[rSCAN] ordered Sn0.25Si0.25Ge0.5 in P3m1, uniaxial strain ε = +3% along [11-20]: calculated band gap = 0.0 eV
[HSE06@PBE] β-Ga2O3 in C2/m, +3.38% shear strain between [001] and [010]: calculated band gap = 4.0 eV [measured: unstrained Ga2O3 (monoclinic, C2/m): band gap = 4.9 eV]
[GGA-PBE] SrGeS3 in R32: calculated band gap = 0.0 eV
[revPBE] BaSr2Ti3O9 in Cmmm: calculated band gap = 1.7 eV
[GGA-PBEsol] ordered Cd0.5Zn0.5O in P3m1, +1.5% (0001) biaxial strain, out-of-plane dimension fixed: calculated band gap = 0.0 eV
[HSE06@PBE] ZrSi2O6 in C222, on the lattice of GeSi2O6: calculated band gap = 6.2 eV
[optB88-vdW] Nb3AlC2 in P63/mmc, (0001)-plane biaxial strain: -2%: calculated band gap = 0.0 eV
[HSE06@PBE] HfZr2MoO8 in P-4m2: calculated band gap = 2.5 eV
[LDA] CuAu-ordered In0.5Ga0.5Sb in P-4m2, +1% (001) biaxial strain, out-of-plane dimension fixed: calculated band gap = 0.0 eV [measured: unstrained In0.5Ga0.5Sb (alloy, F-43m): band gap = 0.43 eV]
[HSE] wurtzite indium arsenide in P63mc: calculated band gap = 0.2 eV [measured: InAs (wurtzite, P63mc): band gap = 0.44 eV (nanostructure, 300 K, polarized photocurrent spectroscopy)]
[GGA-PBE] Hf3N2 in R3m, (0001)-plane biaxial strain: +0.75%: calculated band gap = 0.0 eV
[GGA-PBE] ordered Ta0.5Nb0.5SeTe in P3m1: calculated band gap = 0.0 eV
[HSE] cubic potassium bismuthide: calculated band gap = 0.7 eV
[GGA-PBEsol] nickel monoaluminide in P-6m2: calculated band gap = 0.0 eV [measured: NiAl (CsCl structure, Pm-3m): band gap = 0 eV (metallic, no gap)]
[GGA-PBE] ScOs2 in P63/mmc, uniaxial strain ε = +0.5% along [1-100]: calculated band gap = 0.0 eV [measured: unstrained ScOs2 (P63/mmc): band gap = 0 eV (a metal, no gap)]
[vdW-DF-C09] Cu2NiAg in R3m: calculated band gap = 0.0 eV
[GGA-PBEsol] NiVAs2 in Pmn21, uniaxial strain ε = -1.6% along [100]: calculated band gap = 0.0 eV
[HSE03] ordered Sn0.5Si0.5O2 in Cmmm: calculated band gap = 3.7 eV
[HSE06@PBE] LuGaAl2O6 in R3, (10-10)-plane biaxial strain: -1.2%: calculated band gap = 5.8 eV
[r²SCAN] ordered Ga0.5Al0.5N in R3m: calculated band gap = 3.2 eV
[GGA-PBE] theta-alumina, uniaxial strain ε = -2% along [001]: calculated band gap = 4.5 eV [measured: unstrained Al2O3 (θ, C2/m): band gap = 7.4 eV]
[GGA-PBE] diniobium carbide in P-3m1, (0001)-plane biaxial strain: -0.5%: calculated band gap = 0.0 eV [measured: unstrained NbC0.5 (alloy, orthorhombic): band gap = 0 eV (a metal, no gap)]
[r²SCAN] α-quartz germanium dioxide in P3221: calculated band gap = 3.8 eV [measured: band gap = 6.6 eV (hexagonal, quartz type)]
[GGA-PBE] L11 PtCu in R-3m, ε = +2% along [0001], all other strain components zero: calculated band gap = 0.0 eV